With PBEsol+DMFT, we obtain for the Ta-Co-Ag-Al compound TaCoAg2Al4 in P4/mmm a calculated band gap of 0.00 eV.
In the lab, ScVO4 (I41/amd) shows an optical gap of 3.49 eV (77 K, lowest band of the luminescence excitation spectrum). With N12-SX, we obtain for zircon-type scandium vanadate a calculated band gap of 4.26 eV.
Calculations on indium iridium fluoride (InIrF6) in R-3 with hybrid DFT (HSE06) yield a calculated band gap of 3.63 eV.
With WC, we obtain for CsMgZn3As3 in Pmm2 (on the lattice of CsCdZn3As3) (remark: doubtful: the gap is so narrow that the bands may be crossed or inverted) a calculated band gap of 0.14 eV.
Calculations on titanium telluride (Ti7Te) in Fm-3m (pressurized to 12 GPa) with hybrid DFT (HSE06) yield a calculated band gap of 0.00 eV.
With PBEsol+SOC, we obtain for calcium gold gallium germanide (Ca2Au4GaGe3) in P-4m2 a calculated band gap of 0.00 eV.
Calculations on brownmillerite-type dicalcium aluminate (pressurized to 8 GPa) with PBEsol0 yield a calculated band gap of 6.16 eV.
With HSE06+D3, we obtain for C18H10Cl2 in P-1 (pressurized to 2 GPa) a calculated band gap of 1.64 eV.